rhombohedral Bi2GeTe4 (space group R3m, no. 160) | HSE06 (remark: without spin-orbit coupling) | calculated band gap 0.6 eV; vs experiment: Bi2GeTe4 (R-3m): band gap 0.2 eV
monoclinic Cu2MgSiSeS3 (space group Cm, no. 8) | HSE06 | lattice thermal conductivity in its best direction at 300 K by the Boltzmann equation in HSE06 5.21 W/(m K)
orthorhombic K2Ni3Se4 (space group Fddd, no. 70), (001) surface plane, NSP calculation | r2SCAN+rVV10 | ionization energy 3.2 eV
monoclinic Zn5In2Te8 (space group C2, no. 5) | HSE06 | magnetic moment 0.0 μB per atom
L12 LaPd3 (space group Pm-3m, no. 221) | PBEsol | phonon-limited resistivity at 300 K along the best direction 7.46 μΩ cm | ratio of the highest to the lowest resistivity by direction 1.00 | phonon-limited resistivity at 77 K by Ziman's formula 1.43 μΩ cm | rise of the phonon-limited resistivity with temperature at 300 K 0.348 % per K | Drude lifetime of the electrons at 300 K 31.3 fs | plasma energy in PBEsol 4.58 eV
Ta2AuAl3 (space group P63/mmc) | PBEsol | formation energy -0.4 eV per atom
rhombohedral Sc2BiSe (space group R-3m, no. 166) | r2SCAN+rVV10, from the Fermi surface | mean plasma frequency 3.70 eV
rhombohedral Pd3Ag4 (space group R-3m, no. 166) | r²SCAN | formation energy -0.1 eV per atom
cubic ScHfTi6N8 (space group Fm-3m, no. 225), spin-orbit: if heavy | Ziman's formula (on r2SCAN's electron-phonon coupling, with PBEsol's spin-orbit correction) | rise of the phonon-limited resistivity with temperature at 300 K 0.421 % per K
tetragonal RbNb4O5F (space group P4/mmm, no. 123) | r²SCAN | formation energy -2.5 eV per atom
tetragonal GeV2O6 (space group P42/mnm, no. 136), temperature: 300 | r2SCAN+U (remark: without scattering by spins) | lattice thermal conductivity in its best direction at 300 K by the Boltzmann equation in r2SCAN+U 13.73 W/(m K) | mean lattice thermal conductivity with one isotope of each element at 300 K by the Boltzmann equation in r2SCAN+U 12.32 W/(m K) | lattice thermal conductivity along a at 300 K by the Boltzmann equation in r2SCAN+U 11.35 W/(m K) | lattice thermal conductivity along b at 300 K by the Boltzmann equation in r2SCAN+U 11.35 W/(m K) | lattice thermal conductivity along c at 300 K by the Boltzmann equation in r2SCAN+U 13.73 W/(m K)
orthorhombic FeGaGe (space group Fddd, no. 70) | r²SCAN | density 7.53 g/cm³ | energy above competing phases 107 meV/atom | cohesive energy 3.76 eV/atom | states at Fermi level 0.47 per eV per atom